Calculated properties

Q: What does PET-OMAD-S (machine-learned potential) give for ordered Ge0.75Si0.25 (P-6m2, no. 187) (under uniaxial strain of -1% in the [0001] direction)?
A: The lowest q = 0 optical phonon frequency ν_opt (minus sign if imaginary) is 50.48 cm-1.

When unstrained In2O3 (Ia-3) is measured, the band gap is 2.95 eV (ceramic, diffuse reflectance).
Task: estimate the HSE06@PBE result for In2O3 (R-3) (+3.6% shear strain between [0001] and [11-20]).
Answer: calculated band gap 2.61 eV

Q: What does MS2 give for TiSi2-type Al2Ru?
A: The calculated Eg^dir is 1.244 eV.

Task: estimate the GGA-PBEsol result for AlIn2P2As (Cm, no. 8) (under uniaxial strain of +2% in the [010] direction).
Answer: distance from aluminum to the furthest atom in its first coordination sphere 2.453 Å and mean transverse strain ε_trans -0.563 %

As measured, InAu (phase not stated) has a band gap of 0 eV (a metal, no gap).
Task: estimate the rSCAN result for InAu (Pm-3m, no. 221).
Answer: calculated band gap 0.00 eV

Task: estimate the GGA-PBE result for Pt5IrGe2Si (Pm).
Answer: atomic volume 15.6 Å3/atom

Q: What does GGA-PBEsol give for Al2SbBi (Pm)?
A: The atomic volume is 30.6 Å3/atom.

Q: What does GGA-PBE give for BiLi3 (P63/mmc, no. 194) (remark: doubtful)?
A: The total (electronic + ionic) dielectric constant is 14.5.

Q: What does MACE-MPA-0 (machine-learned potential) give for ScLaB2O6 (R-3, no. 148)?
A: The lowest q = 0 optical phonon frequency ν_opt (minus sign if imaginary) is 74.30 cm-1.

Task: estimate the PET-OMat-S (machine-learned potential) result for WSiC2 (P3m1, no. 156).
Answer: lowest q = 0 optical phonon frequency ν_opt (minus sign if imaginary) 37.31 cm-1

Q: What does PET-OMat-S (machine-learned potential) give for InAu3Pd (P3m1, no. 156)?
A: The formation energy is -0.12 eV atom⁻¹.

Experiment gives TiSi2 (Fddd) a volume of 14.14 Å³/atom (diffraction).
Task: estimate the SevenNet-l3i5 (machine-learned potential) result for C54 TiSi2.
Answer: atomic volume 14.2 Å3/atom

Task: estimate the GGA-PBE result for NbTiHf2N4 (R3m, no. 160).
Answer: D(E) averaged from about 0.2 eV below to about 0.2 eV above EF 0.370 states/eV per atom

Q: What does r²SCAN give for Ga6AlN7 (C2/m) (+1% biaxial strain in the (100) plane) (remark: doubtful)?
A: The directionally averaged hole effective mass (harmonic mean) is 0.770 m_0.

Task: estimate the GGA-PBE result for Pb4SSe2Te (R3m) (-1% biaxial strain in the (0001) plane).
Answer: a-axis lattice constant 4.375 Å, c lattice constant 43.76 Å, density ρ 7.873 g/cm^3, average nearest-neighbor distance ⟨dNN⟩ 3.085 Å, distance from selenium to the closest atom in its first coordination shell 3.090 Å and distance from selenium to the furthest atom in its first coordination sphere 3.112 Å

Q: What does PET-MAD-S 1.6 (machine-learned potential) give for AlCuRu (F-43m, no. 216)?
A: The lowest q = 0 optical phonon frequency ν_opt (minus sign if imaginary) is 206.6 cm-1.

Q: What does DFT-LDA give for TaYBa2F12 (C222, no. 21) (under uniaxial strain of +2% in the [010] direction)?
A: The calculated band gap is 4.40 eV.

Q: What does DFT-LDA give for AgLiH2 (Pmn21, no. 31)?
A: The directionally averaged hole effective mass (harmonic mean) is 0.342 m_0, the polycrystalline shear modulus in the Voigt-Reuss-Hill approximation is 25.77 GPa, the isotropic Young's modulus in the Voigt–Reuss–Hill (VRH) scheme is 67.49 GPa, the Voigt-Reuss-Hill Poisson ratio ν_VRH is 0.309 and the longitudinal wave speed cL in a polycrystal is 4.306 km/s.

Task: estimate the MACE-MPA-0 (machine-learned potential) result for ordered Sn0.25Ge0.25Si0.5O2 (Cmmm, no. 65) (under biaxial strain of -1.6% in the (001) plane).
Answer: atomic volume 9.3 Å3/atom

In experiments on AgCl (face centered cubic, Fm-3m), the density is 5.56 g/cm³.
Q: What does GGA-PBEsol give for zinc-blende AgCl (remark: doubtful)?
A: The density ρ is 4.663 g/cm^3.

Experiment gives unstrained HfSiO4 (I41/amd) a volume of 10.73 Å³/atom (diffraction).
Task: estimate the r²SCAN result for HfSiO4 (Fmmm, no. 69) (under uniaxial strain of -2.4% in the [010] direction).
Answer: atomic volume 23.2 Å3/atom

As measured, CuI (F-43m) has a Debye temperature of 165 K (from elastic constants, from the elastic constants measured by Hanson et al.). As measured, CuI (zincblende, F-43m) has a longitudinal speed of sound of 2.797 km/s (single crystal, 300 K, Hill average of single-crystal constants, ultrasonic pulse).
Task: estimate the GGA-PBE result for wurtzite CuI.
Answer: elastic constant C33 72.81 GPa, elastic constant C44 12.25 GPa, Voigt-Reuss-Hill Poisson ratio ν_VRH 0.331, longitudinal wave speed cL in a polycrystal 3.239 km/s, speed of sound (shear waves, polycrystal) 1.629 km/s and Debye temperature from elastic constants 178.9 K

Task: estimate the GW (G0W0 from LDA) result for ordered AlP0.5As0.5 (P3m1, no. 156) ([1-100], [0001] shear strain component = +2.4%).
Answer: calculated Eg^dir 2.417 eV

Q: What does GGA-PBE give for Pt2Co3Mn3 (P4mm, no. 99) (under biaxial strain of +1% in the (001) plane) (remark: not the ground state; doubtful)?
A: The D(E) averaged from about 0.2 eV below to about 0.2 eV above EF is 0.888 states/eV per atom and the E_strain is 1.066 meV atom⁻¹.

Task: estimate the rSCAN result for VTa3N4O4 (Cm, no. 8) (remark: doubtful).
Answer: directionally averaged hole effective mass (harmonic mean) 1.392 m_0

Measurements on ZnS (P63mc) find a volume of 19.81 Å³/atom (diffraction).
Q: What does GGA-PBE give for wurtzite ZnS (P63mc) (started as wurtzite)?
A: The atomic volume is 20.1 Å3/atom.

Task: estimate the GGA-PBEsol result for TiSrO3 (Amm2, no. 38) (under uniaxial strain of -0.8% in the [100] direction) (remark: doubtful: the cell may not be fully relaxed).
Answer: distance from titanium to the closest atom in its first coordination shell 1.896 Å and distance from titanium to the furthest atom in its first coordination sphere 2.016 Å

Task: estimate the HSE06@PBE result for ordered WSe1.25Te0.75 (P3m1, no. 156).
Answer: calculated Eg^dir 1.448 eV

Q: What does LAK give for ordered InTe0.25Se0.5S0.25 (Fmm2, no. 42)?
A: The calculated Eg^dir is 0.398 eV.

Task: estimate the GGA-PBEsol result for NiCoFe6 (P4/mmm, no. 123) (using the Fe6PtNi cell parameters).
Answer: average nearest-neighbor distance ⟨dNN⟩ 2.486 Å and average nearest-neighbor distance at the 14-coordinate Co site 2.648 Å

Task: estimate the GGA-PBEsol result for TiLi2Al (Fm-3m).
Answer: density ρ 2.550 g/cm^3, average nearest-neighbor distance ⟨dNN⟩ 2.658 Å, a-axis lattice constant 6.137 Å and average nearest-neighbor distance at the 8-coordinate Li site 2.658 Å

Task: estimate the vdW-DF-C09 result for Sr2HfZrN4 (C2/m) (+4.5% uniaxial strain along [100], other dimensions held).
Answer: E_strain 30.31 meV atom⁻¹ and tension-positive uniaxial stress 14.72 GPa